Calculated properties

| Compound | Symmetry | System | Method | Remark | Result | experiment |
|---|---|---|---|---|---|---|
| Cr₃Rh₁₃ | Amm2 | - | DFT-PBEsol | - | cell length a 7.469 Å; lattice constant b 7.479 Å; cell parameter along the c axis 7.542 Å; crystal density 11.78 g/cm3; mean NN distance 2.583 Å; d_min(Rh–first shell) 2.543 Å | - |
| ordered Hf₀.₅Ti₀.₅Fe₂ | P-3m1 | - | DFT (r2SCAN) | doubtful | cell length a 4.920 Å; cell parameter along the c axis 7.973 Å; crystal density 8.935 g/cm3; mean NN distance 2.567 Å | - |
| Ni2Cu3 | Immm | +2% biaxial strain in the (100) plane | DFT-PBEsol | - | cell length a 2.444 Å; lattice constant b 3.599 Å; cell parameter along the c axis 12.68 Å; crystal density 9.170 g/cm3; mean NN distance 2.444 Å; d_min(Ni–first shell) 2.444 Å | - |
| C24H12Cl4N4O2S8 | P-1 | - | r²SCAN+D3(BJ) | - | cell length a 3.683 Å; lattice constant b 12.09 Å; cell parameter along the c axis 15.66 Å; crystal density 1.909 g/cm3; mean NN distance 1.305 Å; d_min(S–first shell) 1.715 Å | a = 3.757, b = 12.243, c = 15.804 Å (293.1 K, X-ray diffraction, on the paper's own axes) |
| Sc₃SiS₂ | Immm | +0.5% (001) biaxial strain | DFT (r2SCAN) | - | cell length a 3.758 Å; lattice constant b 5.327 Å; cell parameter along the c axis 11.29 Å; crystal density 3.337 g/cm3; mean NN distance 2.654 Å; d_min(S–first shell) 2.664 Å | - |
| Mn2Fe5Pd | Imm2 | - | DFT-PBEsol | not the ground state | cell length a 2.491 Å; lattice constant b 15.96 Å; cell parameter along the c axis 4.329 Å; crystal density 9.567 g/cm3; mean NN distance 2.382 Å | - |
| K2V6O13 | C2/m | - | PBE+U | - | cell length a 15.57 Å; lattice constant b 3.873 Å; cell parameter along the c axis 9.068 Å; conventional unit-cell parameter β 99.60 deg | - |
| Mg₂NiAl | P6₃/mmc | - | DFT (r2SCAN) | - | cell length a 4.245 Å; cell parameter along the c axis 8.520 Å; crystal density 3.354 g/cm3; mean NN distance 2.636 Å; d_min(Ni–first shell) 2.451 Å; longest Ni bond length in the first coordination shell 2.451 Å | - |